Computed values

formula	space group	case	observed	functional	remark	calculated min. direct gap [eV]
YH2F	P4/mmm	at 3 GPa	-	HSE06@PBE	-	3.652
SC16 GaAs	-	-	GaAs (zincblende, F-43m): band gap = 1.42 eV (300 K, spectroscopic ellipsometry)	B3LYP	doubtful: the run may have ended in a false, metastable or unconverged electronic or spin state	0.575
In3GaSe4	-	sheet, +4.8% uniaxial strain in its plane, at right angles to a shortest lattice vector, other dimensions held	-	DFT (PBE)	-	1.130
orthorhombic SnGeSi₄	Imm2	+1.5% (001) biaxial strain, out-of-plane dimension fixed	-	HSE06@PBE	-	0.824
AlHO₂	-	nanosheet	-	HSEsol	-	5.159
orthorhombic GaAl₅As₆	Pmm2	-	-	PBE+D3(BJ)	-	1.430
cubic TiSiO₄	F4̄3m	biaxially strained by +1.5% in the (001) plane	-	GW (G0W0 from PBE)	-	7.020
trigonal In₃Ga₃P₅As	P3m1	[11̄00]–[0001] shear strain: +4.5%	-	PBE0@PBE	-	1.336